Simulation summary

## KMnScF<sub>6</sub> (space group P4/nmm, no. 129)
r2SCAN+U results
calculated VBM–CBM gap: 4.68 eV

## 1T-MnO2 (space group P-3m1)
r2SCAN+rVV10 results
calculated VBM–CBM gap: 1.82 eV
expt.: MnO2 (P42/mnm): band gap = 0.26 eV (powder)

## Sr2PtH4 (space group I4/mmm)
r²SCAN results
calculated VBM–CBM gap: 1.29 eV

## SnICl (space group Pnma, no. 62)
HSE06 results
calculated VBM–CBM gap: 3.05 eV

## AgInTe<sub>2</sub> (space group P-4m2, no. 115)
HSE06 results
calculated VBM–CBM gap: 0.70 eV
expt.: AgInTe2 (I-42d): band gap = 0.95 eV (photoconductivity)

## ordered Ge<sub>0.5</sub>Si<sub>1.5</sub>MoN<sub>4</sub> (space group P3m1, no. 156), start: r²SCAN
GW (G₀W₀@r2SCAN) results
calculated VBM–CBM gap: 1.83 eV

## PI<sub>3</sub> (space group P2<sub>1</sub>3, no. 198)
HSE06+D3 results
calculated VBM–CBM gap: 2.75 eV

## Ba<sub>2</sub>EuAsO<sub>6</sub> (space group Fm-3m, no. 225)
r²SCAN results
calculated VBM–CBM gap: 0.28 eV